Computed values

r²SCAN run on Hf10Ga3Pb2C6 (P-6m2) finished: V/N = 16.7 Å³/atom
r²SCAN run on ScHBr2 (P63/mmc) finished: V/N = 20.2 Å³/atom
r²SCAN run on HfThN2 (R-3m) finished: V/N = 14.1 Å³/atom
r²SCAN run on SnPbTa6Zr3C7 (P3m1) finished: V/N = 14.4 Å³/atom
HSE run on ordered Ba0.5Sr1.5TiGeO6 (Pn-3m) finished: V/N = 11.6 Å³/atom
PBE0 run on AlSbO4 (P21/c) finished: V/N = 10.2 Å³/atom
HSE06+D3 run on SnSe (Cmcm) finished: V/N = 24.9 Å³/atom [measured: SnSe (Fm-3m): volume = 27.27 Å³/atom (diffraction)]
r²SCAN run on GdNaGe38Se8S32 (P1) finished: V/N = 23.6 Å³/atom
r²SCAN run on BiTe (R-3m) finished: V/N = 36.0 Å³/atom [measured: BiTe (P-3m1): volume = 33.94 Å³/atom (diffraction)]
r²SCAN run on rhombohedral perovskite CoLaO3 finished: V/N = 11.0 Å³/atom [measured: CoLaO3 (Pm-3m): volume = 11.15 Å³/atom (diffraction)]
r²SCAN run on InSrGe4N7 (P6_3mc) finished: V/N = 12.8 Å³/atom
r²SCAN run on Zr18CsSe4S12 (Cmm2) finished: V/N = 20.7 Å³/atom
r²SCAN run on FeCu3S4 (I-42m) finished: V/N = 17.6 Å³/atom
r²SCAN run on Hg8Ni8Mn4W (P4/m) finished: V/N = 17.1 Å³/atom
r²SCAN run on CuBa6Sb2 (P-62m) finished: V/N = 41.9 Å³/atom
r²SCAN run on Cd3(CO3)(SeO3)(OH)2 (Pnma) finished: V/N = 11.9 Å³/atom [measured: volume = 11.92 Å³/atom (diffraction)]
r²SCAN run on Al3Ac3Y2O12 (Ia-3d) finished: V/N = 14.4 Å³/atom
r2SCAN+rVV10 run on cubic AlSb finished: V/N = 29.2 Å³/atom [measured: volume = 28.86 Å³/atom (diffraction)]
r2SCAN+rVV10 run on ordered NaSn0.5Ge0.5P (Pm) finished: V/N = 23.3 Å³/atom
r²SCAN run on Ta7TlO19 (P-6c2) finished: V/N = 12.4 Å³/atom
r2SCAN+rVV10 run on ZnAuNi (P4/nmm) finished: V/N = 13.5 Å³/atom
r2SCAN+rVV10 run on ordered IrSb1.5As1.5 (R-3) finished: V/N = 22.0 Å³/atom
r2SCAN+rVV10 run on Al2Te2Se (Cc) finished: V/N = 29.9 Å³/atom
HSEsol run on TaRhO4 (Pbcn) finished: V/N = 10.8 Å³/atom
HSE run on Ti3Zn2O8 (P3m1) finished: V/N = 12.7 Å³/atom
r2SCAN+rVV10 run on TlSe-type In0.5Ga0.5Te (I4/mcm) finished: V/N = 29.8 Å³/atom
HSE run on V2BaO6 (C222) finished: V/N = 15.9 Å³/atom
r²SCAN run on Al3Co3Si (R-3m) finished: V/N = 12.4 Å³/atom
HSE run on BaSr2SiO5 (I4/mcm) finished: V/N = 14.9 Å³/atom
r²SCAN run on SnTa6Te (Cmcm) finished: V/N = 21.2 Å³/atom
r2SCAN+U run on Fe2O3 (C2/c) finished: V/N = 10.9 Å³/atom [measured: volume = 10.07 Å³/atom (293 K, diffraction)]
GGA-PBEsol run on RbMg6BF16 (C2/m) finished: V/N = 13.6 Å³/atom